Computed values

* AgRh2CoAl4 (space group R-3m): GAM volume per atom 13.8 A^3/atom
* BaBi2Se6 (space group P-31m, trigonal): r2SCAN volume per atom 33.2 A^3/atom
* MoAu2 (space group Immm, orthorhombic): PBEsol volume per atom 16.2 A^3/atom
* AgSbTe2 (space group Amm2): WC volume per atom 26.9 A^3/atom; vs experimental value: AgSbTe2 (P4/mmm): volume = 27.91 Å³/atom (293 K, diffraction)
* V2InGe (space group P4/mmm): PET-OMat-S (machine-learned potential) volume per atom 16.3 A^3/atom
* Hg5SnSe4Te2 (space group Pmm2, orthorhombic): PBEsol volume per atom 25.3 A^3/atom
* YbPdAs (space group P-62m, hexagonal), at p = 6 GPa: MACE-MPA-0 (machine-learned potential) volume per atom 18.2 A^3/atom
* Ca3Nb2O8 (space group R-3m, rhombohedral): HSE06 volume per atom 14.5 A^3/atom
* Ba4TiRu3O12 (space group R-3m, rhombohedral): MACE-MPA-0 (machine-learned potential) volume per atom 14.1 A^3/atom
* KSbSe2 (space group P4/mbm, tetragonal): SevenNet-0 (machine-learned potential) volume per atom 31.1 A^3/atom; vs experimental value: KSbSe2 (P-1): volume = 30.48 Å³/atom (diffraction)
* TaNi7 (space group C2/m, monoclinic), NSP calculation: r2SCAN volume per atom 11.2 A^3/atom
* C16H8N2 (space group P-1, triclinic), at p = 4 GPa: r2SCAN+D3(BJ) volume per atom 8.5 A^3/atom; vs experimental value: C16H8N2 (P-1) at ambient pressure: volume = 10.40 Å³/atom (293 K, diffraction)